Crystal; Symmetry; System; Method; Remark; Result; lab value
2H-aluminum nitride; -; biaxially strained by -0.5% in the (0001) plane; HSE06+D3(BJ); -; "theoretical widest gap near the Fermi level 5.665 eV; theoretical gap between filled and empty levels 5.665 eV"; unstrained AlN (2H, P63mc): band gap 6.2 eV (300 K)
HfSn₃S₈; P1, no. 1; neutral Hfᵢ center, 48-atom supercell; PBE+D3(BJ); -; largest shift of a host atom 3.556 Å; -
PbSi₂Ge₃; Imm2, no. 44; (010) slab, 12.2 Å thick layer; r2SCAN; -; work function 4.85 eV; -
Sn₂SiGe₃; Cmc2₁, no. 36; -; PBE0; doubtful: the step to a band edge, which was taken from another method's bands, may not hold here; theoretical band gap 0.00 eV; -
Hg₃ZnSe₂TeS; Pm, no. 6; -; Stillinger-Weber (force field); -; "transverse speed of sound in a polycrystal 1.637 km/s; elastic Debye temperature 182.2 K"; -
CuZn₂AlSe₄; I4̄2m, no. 121; Pb_{Al} center, 1 out of 4; PBE; -; substitution energy 2.06 eV; -
SiC3; R3m; neutral C vacancy (next to 3 C and 1 Si), under -0.75% of biaxial strain in the (0001) plane ({111} on the underlying cubic axes), 28-atom cell, Si-rich; WC; doubtful: it includes the strain energy of another functional's geometry; formation energy 3.03 eV; -
Pt₂CdSn; P6̄m2, no. 187; -; PET-OMAD-S (machine-learned potential); -; lowest optical phonon at the zone centre (negative if imaginary) 102.6 cm⁻¹; -
Ta2O5; Cmmm; (010) surface, 13.1 Å film; PET-OMAD-S (machine-learned potential); -; surface energy 0.76 J/m²; -
rocksalt manganese(II) oxide; Fm3̄m, no. 225; (001) slab, 6.7 Å thick layer; PBE; not the ground state; "density of states within about 0.2 eV of the Fermi level 0.322 states/eV per atom; spin polarisation near the Fermi level 14.88 %; largest spin moment on one atom 4.404 μB"; -
RhIr₃O₈; Cmmm, no. 65; N_{O} center (site 2 of 3), 1 out of 16; MACE-MPA-0 (machine-learned potential); -; substitution energy 2.76 eV; -
γ-TiCu; -; (100) slab, 6.2 Å thick layer; PBEsol; -; density of states within about 0.2 eV of the Fermi level 1.107 states/eV per atom; -
Ba2ZrSnO6; P4/mmm; -; HSE06; -; theoretical band gap 3.51 eV; BaZr0.5Sn0.5O3 (alloy, Pm-3m): band gap 4.2 eV (UV-vis diffuse reflectance at room temperature)
Hf₄S₄Te₃Se; -; atomically thin sheet; PBE; -; work function 4.99 eV; -
Li₄Ge₂Se₅S; P1, no. 1; -; PET-MAD-S 1.6 (machine-learned potential); -; volume 23.1 Å³ per atom; -
WSnTe2Se2; P-1; -; PBEsol; -; theoretical band gap 0.00 eV; -